CuCo$_{2}$Sn$_{2}$ (#51) by LDA -> density of electronic states g(E) within roughly 0.4 eV on either side of the Fermi level 0.756 states/eV per atom, spin polarization near E$_{F}$ -3.34 %, largest atomic spin magnetic moment 0.112 Bohr magnetons
SnGe$_{11}$ (#21) by r2SCAN -> density of electronic states g(E) within roughly 0.4 eV on either side of the Fermi level 0.030 states/eV per atom
Nb4VIr5 (P4/mmm) by PET-MAD-S 1.6 (machine-learned potential) -> compression modulus 239 GPa
Ti$_{3}$CrN$_{4}$ (#166) by r2SCAN -> density of electronic states g(E) within roughly 0.2 eV on either side of the Fermi level 0.340 states/eV per atom, spin polarization near E$_{F}$ -16.68 %, Hill shear modulus 196.4 GPa, aggregate Young's modulus Y (VRH) 479.5 GPa, C11 553.5 GPa, C12 157.0 GPa
(0 1 0) Fe$_{3}$CoNi$_{6}$ surface (#11), 4.0 Å film by r²SCAN+rVV10 -> density of electronic states g(E) within roughly 0.2 eV on either side of the Fermi level 0.743 states/eV per atom, spin polarization near E$_{F}$ -59.25 %, largest atomic spin magnetic moment 3.206 Bohr magnetons
Sc8InS4 (I4/m), neutral S vacancy, 26-atom cell by HSE06 -> density of electronic states g(E) within roughly 0.4 eV on either side of the Fermi level 0.501 states/eV per atom
ordered W$_{0.25}$Mo$_{0.75}$Se$_{2}$ (#44), neutral molybdenum self-interstitial, 24-atom cell by r²SCAN+rVV10 (remark: doubtful: the cells may differ in a second way, such as a distortion that only some of them made, so their differences needn't come from the stated change) -> maximum host-atom displacement 1.041 Å
(0 1 0) La$_{2}$Ru$_{2}$Ga$_{2}$C surface (#12), 10.6 Å film by r2SCAN -> density of electronic states g(E) within roughly 0.2 eV on either side of the Fermi level 0.639 states/eV per atom
ordered ZnSe$_{0.2}$Te$_{0.8}$ (#82) by vdW-DF-cx (remark: doubtful: it includes the strain energy of another functional's geometry) -> E$_{form}$ -0.34 eV per atom
(11$\bar{2}$0) Cr$_{2}$WMoN$_{4}$ surface (#187), 4.2 Å film by HSE06 -> computed E$_{gap}$ 0.00 eV
HfTiPt$_{2}$Se$_{8}$, gallium-on-platinum substitution (site 1 of 2) in a sheet, 1 in 4 by r2SCAN -> work function φ 5.89 eV
(0 1 0) Zr$_{2}$NiS$_{4}$ surface (#8), 7.3 Å film by SG4 -> EA 4.05 eV
U3O8 (P-62m), (10-10) surface, 11.7 Å film by LDA+U -> net spin moment 0.18 μB/atom
Sc$_{3}$Rh (#62) by optPBE-vdW -> density of electronic states g(E) within roughly 0.4 eV on either side of the Fermi level 1.065 states/eV per atom
(1 0 0) CaMgGe surface (#129), 13.1 Å film by HSE06 -> computed E$_{gap}$ 0.48 eV
MoCo$_{2}$ (#194) by HSE06 -> computed E$_{gap}$ 0.00 eV
Ca$_{3}$Pt$_{7}$Zn$_{2}$ (#12) by rev-vdW-DF2 -> density of electronic states g(E) within roughly 0.4 eV on either side of the Fermi level 0.512 states/eV per atom
MgFe$_{6}$Ge$_{4}$, (0001) slab, about 13 Å thick (on the ordered crystal's own axes), with Sn for the outermost Ge by HSE06 (remark: doubtful) -> work function φ 4.47 eV
ZnSn2 (Fm-3m), Cu substituting for Zn, 1 in 8 by SevenNet-l3i5 (machine-learned potential) -> substitution energy E$_{sub}$ -0.18 eV
Cu2GeTe3 (Imm2), (010) surface, 18.8 Å film by r²SCAN+SOC -> work function φ 4.65 eV
MnIrCoGe (#216), silver-on-iridium substitution, 1 in 8 by PET-OMat-S (machine-learned potential) -> substitution energy E$_{sub}$ 1.78 eV
Rh$_{2}$Al$_{5}$ (#194), magnesium-on-aluminum substitution (next to 8 Al and 4 Rh), 1 in 20 by OFR2 (remark: doubtful: it includes the strain energy of another functional's geometry) -> substitution energy E$_{sub}$ 0.50 eV
FeCo7Pd4 (P3m1) by PET-OMat-S (machine-learned potential) -> Hill shear modulus 63.81 GPa, aggregate Young's modulus Y (VRH) 170.7 GPa, C11 275.8 GPa, C12 140.4 GPa, C13 110.5 GPa, C33 300.9 GPa
triclinic CuWO4 (P-1), (100) surface, 9.3 Å film by PBEsol (remark: not the ground state) -> computed E$_{gap}$ 0.00 eV [experiment: bulk CuWO4 (triclinic, wolframite-related, P-1): band gap = 2.3 eV (300 K, optical absorption)]